Simulation summary

| crystal | space group | system | theory | calculated bandgap energy [eV] | measured |
|---|---|---|---|---|---|
| MoInO4 | P-3m1 | - | DFT-PBEsol | 3.0 | - |
| CdZn5S5Se | P3m1 | - | M06-HF | 7.6 | - |
| Fe2WCSn | P4/mmm | +2% (001) biaxial strain, out-of-plane dimension fixed | DFT (LDA) | 0.0 | - |
| InMo | P4/nmm | - | DFT-HSE06 | 0.0 | - |
| Pd3Sn4 | R-3m | - | SCAN | 0.0 | - |
| MoSe2 | P-6m2 | at p = 0.5 GPa | revTPSS | 1.3 | MoSe2 (P-6m2): optical gap 1.64 eV (film, 1 layer, 12 K, micro-photoluminescence) |
| CrAg2 | I4/mmm | - | DFT-HSE06 | 0.0 | - |
| Li2O | Pnma | +3% biaxial strain in the (100) plane | DFT-HSE06 | 6.9 | unstrained Li2O (Fm-3m): band gap 8.0 eV |
| CrPt | Pmma | -1% equibiaxial strain in (001) | BEEF-vdW | 0.0 | - |
| Ti2NbAl | P4/mmm | using the Ti2MoAl cell parameters | HSE12s | 0.0 | - |
| SiH3F | P21/c | [001], [010] shear strain component = +1.5% | HSE06+D3 | 7.6 | - |
| Ba2Ge2AsP3 | C2 | -0.8% uniaxial strain along [001] | DFT-HSE06 | 1.1 | - |